Computed values

- C15 LaPt2 (space group Fd-3m, cubic): rev-vdW-DF2 volume 19.9 Å^3/atom; vs expt.: volume 19.58 Å³/atom (diffraction)
- beta-Ga2Se3 (space group Cc): MS2 volume 25.1 Å^3/atom; vs expt.: volume 24.56 Å³/atom (diffraction)
- Mn3Ta2O8 (space group I41/a, tetragonal): r2SCAN+rVV10 volume 11.8 Å^3/atom; vs expt.: volume 11.81 Å³/atom (100 K, diffraction)
- C15 ZrCo2: revTPSS volume 13.2 Å^3/atom; vs expt.: volume 13.89 Å³/atom (diffraction)
- β′-Ni2TiAl: vdW-DF2 volume 13.5 Å^3/atom
- CaZn2 (space group Imma, orthorhombic): AM05 volume 20.2 Å^3/atom
- β-K2SO4-type barium orthosilicate: revTPSS volume 15.9 Å^3/atom; vs expt.: volume 15.84 Å³/atom (diffraction)
- Magnéli phase tetratitanium heptoxide: r2SCAN+D3 volume 10.4 Å^3/atom; vs expt.: volume 10.60 Å³/atom (diffraction)